When Ba3NiSb2O9 (P63mc) is calculated with HSE06+D3, the volume is 13 Å³ per atom. In the lab, Ba3NiSb2O9 (P63mc) shows a volume of 14.15 Å³/atom (diffraction).
We ran vdW-DF2 on dinickel phosphide (P-62m) and found that its volume is 12 Å³ per atom. In experiments on it, the volume is 11.17 Å³/atom (diffraction).
We ran optB86b-vdW on GdScO3 (Pnma) and found that its volume is 12 Å³ per atom. Measurements on GdScO3 (Pnma) find a volume of 12.47 Å³/atom (diffraction).
We ran BLYP on TlCl (Pm-3m) and found that its volume is 32 Å³ per atom. Experimentally, it has a volume of 29.68 Å³/atom (diffraction).
We ran HSE06+D3 on cesium tin triiodide (Pnma) (remark: it relaxed far from the starting structure) and found that its volume is 44 Å³ per atom. Measurements on it find a volume of 43.59 Å³/atom (300 K, diffraction).
We ran LAK on manganese diiodide (P-3m1) and found that its volume is 36 Å³ per atom.
When epsilon-tellurium tetraiodide is calculated with PBE0, the volume is 51 Å³ per atom.
When CuCd(SeO3)2 (P21/c) is calculated with vdW-DF-cx, the volume is 14 Å³ per atom. Experimentally, it has a volume of 14.13 Å³/atom (293 K, diffraction).
We ran r2SCAN0 on L12 FePt3 (Pm-3m) and found that its volume is 15 Å³ per atom. Experiment gives it a volume of 14.42 Å³/atom (diffraction).
We ran r2SCAN+rVV10 on the thallium copper selenide TlCuSe2 (I-42d) and found that its volume is 25 Å³ per atom. In the lab, TlCuSe2 (I-42d) shows a volume of 24.81 Å³/atom (diffraction).
We ran r²SCAN on intermetallic HfAu3 (Pmmn) and found that its volume is 18 Å³ per atom.
We ran vdW-DF3-opt2 on L12 TaRh3 and found that its volume is 14 Å³ per atom. As measured, it has a volume of 14.38 Å³/atom (diffraction).
We ran revPBE+D3 on the europium indium arsenide EuIn2As2 (P63/mmc) and found that its volume is 27 Å³ per atom. Measurements on it find a volume of 27.42 Å³/atom (90 K, diffraction).
We ran GGA-PBEsol on cerium monosilicide (Pnma) and found that its volume is 22 Å³ per atom. Measurements on it find a volume of 24.42 Å³/atom (diffraction).
We ran r2SCAN+rVV10 on B2 cesium auride and found that its volume is 37 Å³ per atom. As measured, it has a volume of 38.71 Å³/atom (diffraction).
We ran revPBE+D3 on zinc-blende GaAs (F-43m) and found that its volume is 23 Å³ per atom. Experimentally, it has a volume of 22.59 Å³/atom (diffraction).
When red bronze KMo3O9 (C2/m) is calculated with GGA-PBE, the volume is 15 Å³ per atom. Experiment gives it a volume of 13.59 Å³/atom (diffraction).
When Ni3Ti-type HfPd3 is calculated with PBE0, the volume is 16 Å³ per atom. Measurements on it find a volume of 15.57 Å³/atom (diffraction).
When strontium zirconium oxide (Pnma) is calculated with HSE, the volume is 14 Å³ per atom. Experimentally, SrZrO3 (Pnma) has a volume of 13.79 Å³/atom (diffraction).
When intermetallic HfAg (P4/nmm) is calculated with HSE06+D3, the volume is 19 Å³ per atom.
When lithium hydroxide (P4/nmm) is calculated with r2SCANh, the volume is 9 Å³ per atom. Measurements on LiOH (P4/nmm) find a volume of 9.08 Å³/atom (diffraction).
We ran revPBE+D3 on intermetallic GdIn3 (Pm-3m) and found that its volume is 24 Å³ per atom.
We ran OFR2 on Mn5Si3-type Zr5Si3 (P63/mcm) and found that its volume is 19 Å³ per atom. In experiments on Zr5Si3 (P63/mcm), the volume is 18.71 Å³/atom (diffraction).
We ran AM05 on dreyerite (bismuth orthovanadate) and found that its volume is 14 Å³ per atom. When it is measured, the volume is 14.63 Å³/atom (diffraction).